In the lab, FeV2O4 (Fd-3m) shows an ordered moment of 0.85 μB (spinel, for V). Calculations on coulsonite (FeV<sub>2</sub>O<sub>4</sub>) with optB88-vdW yield a spin moment of Fe of 3.09 μB and a spin moment of V of 1.48 μB. In the lab, CuFe2S3 (Pnma) shows an ordered moment of 3.2 μB (orthorhombic cubanite, single crystal, for Fe, neutron diffraction). With AM05, we obtain for cubanite (CuFe2S3) in Pnma (remark: it relaxed far from the starting structure) a spin moment of Fe of 0.94 μB. Calculations on LuFe<sub>2</sub>O<sub>4</sub> in R-3m with optB86b-vdW yield a spin moment of Fe of 3.34 μB. In experiments on KFeO2 (Pbca), the ordered moment is 3.91 μB (for Fe, neutron powder diffraction). Calculations on KFeO2 in Pbca with PBE0 yield a spin moment of Fe of 3.72 μB. With r²SCANh, we obtain for SrFe12O19 in P63/mmc a spin moment of Fe of 3.95 μB and a spin moment of O of 0.41 μB. When BiFeO3 (R3c) is measured, the ordered moment is 4.11 μB (rhombohedrally distorted perovskite, single crystal, for Fe). Calculations on rhombohedral BiFeO3 in R3c with r2SCAN yield a spin moment of Fe of 3.75 μB. Calculations on Fe<sub>2</sub>VSn in Fm-3m with HSEsol yield a spin moment of Fe of 2.66 μB and a spin moment of V of 0.00 μB. With LDA, we obtain for orthorhombic TmFeO<sub>3</sub> (remark: 4f moments left out) a spin moment of Fe of 0.80 μB. Experiment gives Fe3Ga (Fm-3m) an ordered moment of 1.7 μB (for Fe). Calculations on D03 Fe3Ga in Fm-3m with RPBE yield a spin moment of Fe of 2.47 μB. In experiments on FeI2 (P-3m1), the ordered moment is 3.7 μB (for Fe). With r²SCAN0, we obtain for 1T-FeI<sub>2</sub> a spin moment of Fe of 3.70 μB. In the lab, FePd3 (Pm-3m) shows an ordered moment of 2.73 μB (ordered AuCu3 type, for Fe) and an ordered moment of 0.34 μB (Cu3Au type, for Pd). With BEEF-vdW, we obtain for L12 FePd<sub>3</sub> a spin moment of Fe of 3.39 μB and a spin moment of Pd of 0.35 μB. Calculations on CaFeSi<sub>2</sub>O<sub>6</sub> hedenbergite with HSEsol yield a spin moment of Fe of 3.46 μB. In experiments on FeTiO3 (R-3), the ordered moment is 4 μB (for Fe, approximate, neutron diffraction). Calculations on ilmenite (FeTiO<sub>3</sub>) with LDA yield a spin moment of Fe of 3.24 μB. Experiment gives FeSb2O4 (P42/mbc) an ordered moment of 3.8 μB (for Fe, 4.2 K). Calculations on FeSb2O4 in P42/mbc with revTPSS yield a spin moment of Fe of 3.50 μB. Experiment gives SrFe2As2 (I4/mmm) an ordered moment of 0.94 μB (for Fe). Calculations on SrFe<sub>2</sub>As<sub>2</sub> in I4/mmm with vdW-DF-cx yield a spin moment of Fe of 1.51 μB. When FeCl2 (R-3m) is measured, the ordered moment is 4.5 μB (CdCl2 type, for Fe, extrapolated to 0 K). Calculations on CdCl2-type FeCl<sub>2</sub> with vdW-DF3-opt2 yield a spin moment of Fe of 3.45 μB.